Computed values

La1 O8 V2 Y1 [I-4m2]
functional: HLE17
remark: doubtful
hole mass (harmonic mean over directions): 4.911 m_e

Fe1 Ge3 La1 [I4mm]
functional: DFT-r2SCAN
volume: 18.8 Å³/atom
experiment: volume = 19.01 Å³/atom (295 K, diffraction)

O6 Ru2 Sr1 [P-31m], +1.5% shear deformation between [1-100] and [0001]
functional: DFT-r2SCAN
mean distance to the nearest neighbour: 1.993 Å
shortest distance from Sr to its first shell of neighbours: 2.513 Å
longest distance from Sr to its first shell of neighbours: 2.559 Å

CuAgHgSiSeTe3 [P1]
functional: DFT-r2SCAN
volume: 28.3 Å³/atom

N2 Ti1 W1 [Pmm2]
functional: revTPSS
remark: doubtful: it includes the strain energy of another functional's geometry
energy of formation: -1.09 eV/atom

Ca1 O6 Ta1 V1 [Cm]
functional: DFT-PBEsol
static permittivity: 10.0

rock-salt MgSe [Fm-3m], +2.4% uniaxial strain along [001], other dimensions held
functional: DD-r2SCANH
theoretical band gap: 3.10 eV
experiment: unstrained MgSe (zinc blende, F-43m): band gap = 4.05 eV (300 K)

ZrSn2S4Se2 [P3m1]
functional: rVV10
lowest optical phonon at the zone centre (negative if imaginary): 21.42 cm⁻¹

CdCN2 (cadmium carbodiimide) [I-42d]
functional: DFT-PBEsol
remark: without LO-TO splitting
top optical phonon: 2062 cm-1

Al1 B1 N2 [P3m1]
functional: AM05
theoretical smallest direct gap: 5.034 eV

S1 Se5 Sn3 [R3]
functional: r2SCAN+D3(BJ)
remark: without LO-TO splitting
top optical phonon: 293 cm-1

I3 Sb1 Zn3 [Pm]
functional: r2SCAN+D3(BJ)-ATM
mean electron mass: 0.21 m_e

Al1 As3 Ga3 N1 [Pm], (001)-plane biaxial strain: +1%, cell clamped out of plane
functional: DFT-r2SCAN
remark: without LO-TO splitting
top optical phonon: 504 cm-1

Mg1 Mn3 S1 Se1 Te2 [Pm], fixed MgCd3SeSTe2 cell
functional: DFT (LDA)
net moment: 1.88 μB/atom

Mg2Hg2ZnS5 [Cm]
functional: r2SCAN+D3(BJ)-ATM
mean electronic relative permittivity: 5.606
long-wavelength refractive index (mean over directions): 2.368

Pd2 Sc1 Zn1 [P4/mmm]
functional: PET-OMat-S (machine-learned potential)
elastic constant C44: 29.10 GPa
Poisson's ratio (Hill average): 0.403
longitudinal speed of sound in a polycrystal: 4.282 km/s
transverse speed of sound in a polycrystal: 1.723 km/s
elastic Debye temperature: 229.4 K

GeO (germanous oxide) [P213]
functional: vdW-DF3-opt2
volume: 14.5 Å³/atom

InGaAl2N4 [P-42m], -1% biaxial strain in the (001) plane
functional: PET-OMat-S (machine-learned potential)
volume: 12.0 Å³/atom

ZrAuZn [I4mm]
functional: DFT-PBEsol
lowest optical phonon at the zone centre (negative if imaginary): 123.6 cm⁻¹

Al2 Ru5 Ti1 W2 [P4/mmm]
functional: DFT-r2SCAN
energy of formation: -0.45 eV/atom

Be2 P2 Sr1 [P-3m1]
functional: DFT-r2SCAN
volume: 17.5 Å³/atom

C1 Li1 Ti2 [R3m]
functional: HSE12
volume: 15.0 Å³/atom

Mg2In2I3BrCl2 [Fmmm]
functional: MACE-MPA-0 (machine-learned potential)
volume: 32.2 Å³/atom

Al1 Cu1 Se4 Sn1 [I-4]
functional: DD-RSH-CAM
theoretical band gap: 1.94 eV
experiment: Al1 Cu1 Se4 Sn1 (tetragonal): band gap = 1.9 eV